Simulation summary

1. monoclinic NbOI3 in No. 5: r²SCAN+D4 magnetic moment 0.0 μB per atom
2. monoclinic NOBr in No. 8: HSE06+D3 computed band gap 2.5 eV
3. cubic Ca7Mg in No. 225: r2SCAN meta-GGA formation energy 0.0 eV per atom
4. monoclinic Gd4CN2Se in No. 11: r2SCAN meta-GGA (remark: the magnetic order is undecided) largest atomic moment 6.96 μB, magnetisation 0.00 T, size of the spin polarisation at Fermi level 0.0 %, lead of parallel spins over the best other order -1.7 meV per magnetic atom
5. monoclinic Li2PdCl4 in No. 12: HSE06 hybrid DFT computed least direct gap 2.74 eV
6. orthorhombic RuReCl6 in No. 58: r²SCAN+rVV10 volume 23 Å³ per atom
7. rhombohedral CrI2 in No. 148: r²SCAN+rVV10 largest atomic moment 3.83 μB, magnetisation 0.49 T, size of the spin polarisation at Fermi level 100 %, lead of parallel spins over the best other order 11 meV per magnetic atom; vs experimental value: CrI2 (Cmc21): ordered moment 2.95 μB (for Cr, 8 K, time-of-flight neutron powder diffraction)
8. monoclinic Tm2Si2O7 in No. 12: DFT (PBE) (remark: 4f moments left out) magnetic moment 0.0 μB per atom
9. cubic Rb2TlSb in No. 225: HSE06 hybrid DFT computed band gap 1.0 eV
10. orthorhombic CsBaPS4 in No. 62: r²SCAN+rVV10 computed least direct gap 2.69 eV
11. cubic GdCu4In in No. 216: r²SCAN+rVV10 computed band gap 0.0 eV
12. monoclinic CrF2 in No. 14: r²SCAN+U+rVV10 formation energy -2.7 eV per atom; vs experimental value: CrF2 (monoclinic, P21/c): formation enthalpy -754 kJ/mol
13. tetragonal RbO2: DFT (PBE) magnetic moment 0.3 μB per atom
14. tetragonal V4Sb2H in No. 139: DFT (PBEsol) magnetic moment 0.0 μB per atom
15. tetragonal CsRu2P2 in No. 139: r2SCAN meta-GGA bulk modulus 58 GPa
16. Ta6Os2PdSe in P4/nmm: DFT (PBE) volume 18 Å³ per atom